Calculated properties

crystal  space group  case  method  remark  result  observed
CoPt  Pm-3m  -  r2SCAN meta-GGA  -  E_form -0.05 eV atom⁻¹  CoPt (P4/mmm): formation enthalpy -25 kJ/mol (thermochemical compilation)
MgSnN2  R3m  -  PET-OMAD-S (machine-learned potential)  -  bulk modulus B0 120 GPa  -
MgZrCl₃  Cmcm  -  DFT (PBEsol)  doubtful: it includes the strain energy of another functional's geometry  E_form -0.95 eV atom⁻¹  -
Sc₂CrFeO₆  R3  -  RPBE  -  largest on-site spin moment 3.834 μ_B  -
cadmium chloride  -  free-standing 2D crystal  DFT (PBE)  -  average in-plane Young's modulus Y2D 24.11 N/m  -
tin dioxide  Fd-3m  -  DFT-LDA  -  volumetric mass density 3.008 g/cm³; mean nearest-neighbour distance 1.890 Å; cell length a 8.731 Å; mean Sn-site bond distance (CN = 4) 1.890 Å  SnO2 (cassiterite, P42/mnm): density 7 g/cm³ (synthetic)
rock-salt ZrN  Fm-3m  +3% biaxial strain in the (001) plane  DFT (PBE)  -  volumetric mass density 6.866 g/cm³; mean nearest-neighbour distance 2.271 Å; shortest Zr–X distance (X in the first shell) 2.271 Å; distance from zirconium to the furthest atom in its first coordination sphere 2.367 Å; (001) out-of-plane strain -1.174 %  unstrained ZrN (NaCl type, Fm-3m): density 7.349 g/cm³ (X-ray density)
SnO  Pmn21  -1% biaxial strain in the (010) plane  LAK  -  hole eff. mass (directional harmonic avg.) 0.827 m0  -